First-principles data

Cd₅SnS₅Se [P3m1, #156] / DFT-r2SCAN (remark: doubtful: it includes the strain energy of another functional's geometry) / formation energy from the elements: -0.66 eV/atom
CrFePt₂ [C2/m, #12] / PET-OMat-S (machine-learned potential) / formation energy from the elements: -0.19 eV/atom
C₃N [Cmmm, #65] / LAK (remark: doubtful: it includes the strain energy of another functional's geometry) / formation energy from the elements: -0.12 eV/atom
Ti₃Cr₅ [Cmmm, #65] / PET-OMat-S (machine-learned potential) / formation energy from the elements: 0.07 eV/atom
C15 ScCo₂ / MACE-MPA-0 (machine-learned potential) / formation energy from the elements: -0.35 eV/atom; vs measured: formation enthalpy = -97.49 kJ/mol (powder, direct synthesis calorimetry)
Ag2P2O7 [C2/m] / WC (remark: doubtful: it includes the strain energy of another functional's geometry) / formation energy from the elements: -1.31 eV/atom
Fe₅Pb [Cmmm, #65] / DFT (LDA) (remark: doubtful: it includes the strain energy of another functional's geometry) / formation energy from the elements: 0.45 eV/atom
TiNbRh₂Cu [Ama2, #40] / DFT-PBEsol / formation energy from the elements: -0.29 eV/atom